compound & space group & case & theory & remark & result & experimental value \\
\hline
GaAlWO6 & P-31c & - & r²SCAN+D3(BJ) & - & energy of formation -2.46 eV per atom & - \\
LaCuAl2Ga & I4mm & (001) biaxial strain, ε = +3% & DFT-r2SCAN & - & calculated band gap 0.00 eV & - \\
NaScAg2Cl6 & R3 & +1.5% biaxial strain in the (0001) plane, other dimensions held & r²SCAN+D3(BJ)-ATM & - & mean electronic relative permittivity 3.361; long-wavelength refractive index (mean over directions) 1.833; birefringence (extraordinary less ordinary index) -0.045 & - \\
YNb2Ge2 & I4/mmm & - & DFT-r2SCAN & - & volume 19.6 Å³ per atom & - \\
Sr2TeBr2 & R-3m & +1.5% [0001] uniaxial strain & MACE-MPA-0+D3(BJ) (machine-learned potential) & - & lowest optical phonon at the zone centre (negative if imaginary) 52.33 cm⁻¹ & - \\
CsRbLa2O4 & P-6m2 & ε_biax = +3% in the (0001) plane, all other strains zero & DFT-PBEsol & - & static permittivity 26.5 & - \\
Cu2MgSiTe4 & I-4 & - & PET-MAD-S 1.6 (machine-learned potential) & - & energy of formation -0.34 eV per atom & - \\
Pb2Sn2CdTe5 & P3m1 & - & DFT-HSE06 & - & volume 34.4 Å³ per atom & - \\
WPt5 & P-62m & under 6 GPa pressure & EAM (force field) & - & volume 15.3 Å³ per atom & - \\
hexagonal InFeO3 & P63/mmc & - & DFT-PBEsol & not the ground state & net moment 0.54 μB per atom & - \\
Zr2As & I4/mmm & +1% [001] uniaxial strain & LAK & - & calculated band gap 0.00 eV & - \\
Cs3RbAu2P2 & Pm & (001) biaxial strain, ε = +1.5% & DFT-PBEsol & without LO-TO splitting & top optical phonon 300 cm⁻¹ & - \\
Hf2Ge & I4/mcm & - & DFT-PBEsol & - & resistivity from phonons at 300 K (in the basal plane) 34.25 μΩ cm; resistivity from phonons at 300 K (along c) 12.85 μΩ cm; electron-phonon coupling constant λ 0.258; electrons' mean free path at 300 K 9.124 nm & resistivity = 40 μΩ cm (polycrystal, 293 K, four-probe) \\
Mg3Hg2Te5 & R3m & under 1 GPa pressure & DFT-HSE06 & - & calculated smallest direct gap 1.259 eV & - \\
SrCaIr2Si2 & P4mm & - & DFT-PBEsol & - & resistivity at 300 K 33.3 μΩ cm & - \\
Rb2CdF2Br2 & I4/mmm & using the Rb2CdF2Cl2 cell parameters & DFT-PBEsol & - & static permittivity 6.5 & - \\